Calculated properties

[LAK] orthorhombic lead dichloride, (100) surface plane, 15.1 Å slab: calculated band gap = 3.35 eV; vs experimental value: PbCl2 (Pnma): band gap 4.86 eV (probably a direct gap, at an unstated temperature, from optical spectra, on microcrystals embedded in NaCl)
[LDA] Si2CGe (space group R3m): density of states within about 0.4 eV of the Fermi level = 0.267 states/eV per atom